{"compound": "Pd2PtCoSi4", "space_group": "Pm", "method": "MACE-MPA-0 (machine-learned potential)", "bulk modulus [GPa]": 167}
{"compound": "rock salt lithium hydride", "method": "AM05", "Poisson's ratio (Hill average)": 0.060, "longitudinal speed of sound in a polycrystal [km/s]": 10.95, "transverse speed of sound in a polycrystal [km/s]": 7.491, "elastic Debye temperature [K]": 1208, "measured": "Poisson's ratio 0.089 (powder, ultrasonic pulse-echo), longitudinal speed of sound 10.05 km/s (polycrystal, 298 K, 7Li isotope, ultrasound), transverse speed of sound 6.75 km/s (polycrystal, 298 K, 7Li isotope, ultrasound), Debye temperature 953 K (0 to 300 K, calorimetric, 7LiH, average over temperature range)"}
{"compound": "AuCs4I2Cl", "space_group": "P-1", "method": "PET-MAD-S 1.6 (machine-learned potential)", "lowest optical phonon at the zone centre (negative if imaginary) [cm⁻¹]": 17.80}
{"compound": "InCu3Au4", "space_group": "I4/mmm", "method": "PET-OMAD-S (machine-learned potential)", "volume [Å³ per atom]": 15.3}
{"compound": "AlTlCs2Cl6", "space_group": "Fm-3m", "system": "(111) in-plane biaxial strain of -0.75%", "method": "GLLB-SC", "hole mass (harmonic mean over directions) [m_e]": 1.431}
{"compound": "Al2CoPt2MnTi2", "space_group": "C2", "method": "DFT (PBEsol)", "remark": "not the ground state", "energy of formation [eV per atom]": -0.75}
{"compound": "Pt5Se6Te4", "space_group": "P-3m1", "method": "HISS", "calculated band gap [eV]": 0.00}
{"compound": "SnZrS2Se2", "space_group": "P3m1", "system": "(0001) in-plane biaxial strain of -2.4%", "method": "r2SCAN+D3(BJ)", "hole mass (harmonic mean over directions) [m_e]": 0.323, "energy relative to the unstrained cell [meV/atom]": 14.29, "mean in-plane stress, positive in tension [GPa]": -4.022}
{"compound": "PtTl2F6", "space_group": "P-3m1", "system": "-3% uniaxial strain along [1-100]", "method": "BLYP", "calculated smallest direct gap [eV]": 2.277}
{"compound": "MnNi3Y2Ge4", "space_group": "P-4m2", "method": "DFT (PBEsol)", "energy of formation [eV per atom]": -0.68}
{"compound": "ZnPt5Co4", "space_group": "P4/mmm", "method": "DFT (PBEsol)", "remark": "doubtful", "magnetocrystalline anisotropy (positive for an easy axis) [meV/atom]": -0.007, "magnetocrystalline anisotropy per volume (positive for an easy axis) [MJ/m³]": -0.088}
{"compound": "ordered Ga0.5Al0.5Ni", "space_group": "Fm-3m", "method": "MS2", "volume [Å³ per atom]": 11.8}
{"compound": "Zn5MgSe6", "space_group": "P3m1", "method": "DFT (PBEsol)", "volume [Å³ per atom]": 23.0}
{"compound": "NiCoRuSi6", "space_group": "Imm2", "system": "under 9 GPa pressure", "method": "r2SCAN+rVV10", "density of states within about 0.2 eV of the Fermi level [states/eV per atom]": 0.294}
{"compound": "InAuMg2S4", "space_group": "I-42m", "method": "DFT (PBEsol)", "calculated smallest direct gap [eV]": 1.070}
{"compound": "ScAgZnAl", "space_group": "F-43m", "method": "mBEEF", "volume [Å³ per atom]": 17.0}
{"compound": "MoNi3Si5", "space_group": "P3m1", "method": "hybrid DFT (HSE06)", "remark": "doubtful: it includes the strain energy of another functional's geometry", "energy of formation [eV per atom]": -0.27}
{"compound": "Bi2Pb5O2", "space_group": "P4/mmm", "system": "lattice parameters set to Ba5Bi2O2 values", "method": "hybrid DFT (HSE06)", "calculated band gap [eV]": 0.00}
{"compound": "Ir2SrO6", "space_group": "P-31m", "system": "+1.5% [0001] uniaxial strain", "method": "DFT (PBEsol)", "density of states within about 0.2 eV of the Fermi level [states/eV per atom]": 0.785, "spin polarisation near the Fermi level [%]": 19.90, "largest spin moment on one atom [μB]": 0.429, "energy relative to the unstrained cell [meV/atom]": 0.293, "uniaxial stress, positive in tension [GPa]": 0.849}
{"compound": "P4SeO7", "space_group": "P-1", "system": "under 8 GPa pressure", "method": "PBEsol+D3(BJ)", "calculated band gap [eV]": 2.69}
{"compound": "CdCu2SiSe2Te2", "space_group": "Fmm2", "method": "DFT (r2SCAN)", "volume [Å³ per atom]": 25.2}
{"compound": "MnFe3PtPd", "space_group": "Pmm2", "method": "PET-OMat-S (machine-learned potential)", "remark": "doubtful: the cell is unstable against strain in DFT", "bulk modulus [GPa]": 254}
{"compound": "Al2TiO5", "space_group": "Pnnm", "method": "hybrid DFT (HSE06)", "calculated smallest direct gap [eV]": 5.643}
{"compound": "zinc oxide (ZnO)", "space_group": "P3m1", "system": "-2.4% [11-20] uniaxial strain", "method": "hybrid DFT (HSE06)", "calculated band gap [eV]": 2.38, "measured": "unstrained ZnO (phase not stated): band gap 3.44 eV (direct, extrapolated to 0 K)"}